{"compound": "AsFe3", "space_group": "Pm-3n", "method": "SOGGA", "Poisson's ratio (Hill average)": 0.300, "longitudinal speed of sound in a polycrystal [km/s]": 6.108, "transverse speed of sound in a polycrystal [km/s]": 3.268, "elastic Debye temperature [K]": 480.8}
{"compound": "Cu2GeSe4Zn", "space_group": "Pmn21", "method": "PBEsol", "formation energy [eV per atom]": -0.33}
{"compound": "C4GeS2SiTi8", "space_group": "Imm2", "system": "at 4 GPa", "method": "r²SCAN", "lattice constant a [Å]": 3.110, "lattice constant b [Å]": 23.93, "lattice constant c [Å]": 5.397, "density [g/cm³]": 4.926, "mean distance to the nearest neighbour [Å]": 2.239, "shortest distance from Ti to its first shell of neighbours [Å]": 2.117}
{"compound": "CrRh2", "space_group": "Pnma", "method": "PBEsol", "lattice constant a [Å]": 4.596, "lattice constant b [Å]": 4.184, "lattice constant c [Å]": 7.953, "density [g/cm³]": 11.20, "mean distance to the nearest neighbour [Å]": 2.578}
{"compound": "anatase O2Ti", "system": "ε_biax = -1% in the (001) plane", "method": "GW (G0W0@PBE)", "calculated smallest direct gap [eV]": 4.048, "observed": "unstrained O2Ti (anatase, I41/amd): smallest direct gap = 3.98 eV (experiment quoted from earlier work)"}
{"compound": "Al2B2BiInSb4", "space_group": "Imm2", "system": "+2.25% shear deformation between [001] and [100]", "method": "AM05", "density of states within about 0.2 eV of the Fermi level [states/eV per atom]": 0.082}
{"compound": "BiFNiPb", "space_group": "P4/nmm", "system": "[001] axis strained uniaxially by +0.75%", "method": "PBEsol", "lattice constant a [Å]": 3.887, "lattice constant c [Å]": 10.57, "density [g/cm³]": 10.27, "mean distance to the nearest neighbour [Å]": 2.556, "shortest distance from Pb to its first shell of neighbours [Å]": 2.518, "longest distance from Pb to its first shell of neighbours [Å]": 2.518}
{"compound": "Ni3Pt5Si4", "space_group": "I-42m", "system": "I-42m chemical order, 58% hetero-pairs", "method": "r²SCAN", "formation energy [eV per atom]": -0.62}
{"compound": "SbBiTe3", "space_group": "C2/m", "method": "MS0", "remark": "doubtful: it includes the strain energy of another functional's geometry", "formation energy [eV per atom]": -0.12}
{"compound": "W3Ta2MoAl2", "space_group": "Pm", "method": "HSE06", "density of states within about 0.2 eV of the Fermi level [states/eV per atom]": 0.327}
{"compound": "BaHfS3", "space_group": "R-3", "method": "PBEsol", "volume [Å³ per atom]": 25.6}
{"compound": "YTeF", "space_group": "P63/mmc", "system": "+1.2% uniaxial strain along [11-20]", "method": "HSE06", "lattice constant a [Å]": 4.151, "lattice constant c [Å]": 19.60, "density [g/cm³]": 5.301, "mean distance to the nearest neighbour [Å]": 2.694, "shortest distance from Y to its first shell of neighbours [Å]": 2.373, "longest distance from Y to its first shell of neighbours [Å]": 3.019}
{"compound": "CClN", "space_group": "Pmmn", "system": "at 4.5 GPa", "method": "PBEsol+D3(BJ)", "hole mass (harmonic mean over directions) [m_e]": 1.654}
{"compound": "alpha-Cr", "system": "ε_biax = +0.5% in the (001) plane", "method": "TPSS", "reflectance at 589 nm [%]": 65.17, "refractive index at 589 nm": 4.714, "extinction coefficient at 589 nm": 4.635, "refractive index at 193 nm": 0.851, "extinction coefficient at 193 nm": 1.909, "observed": "unstrained Cr (Im-3m): refractive index = 3.19 (at 633 nm)"}
{"compound": "Fe3Mn2Pt3", "space_group": "R-3m", "method": "PBEsol", "remark": "not the ground state", "volume [Å³ per atom]": 13.5}
{"compound": "orthorhombic CsPbBr3", "space_group": "Pnma", "method": "r²SCAN", "lattice constant a [Å]": 9.848, "lattice constant b [Å]": 4.611, "lattice constant c [Å]": 16.94, "density [g/cm³]": 5.006, "mean distance to the nearest neighbour [Å]": 3.117, "shortest distance from Pb to its first shell of neighbours [Å]": 2.867, "observed": "a = 5.874 Å (perovskite, on the paper's own axes), density = 4.86 g/cm³ (orthorhombic)"}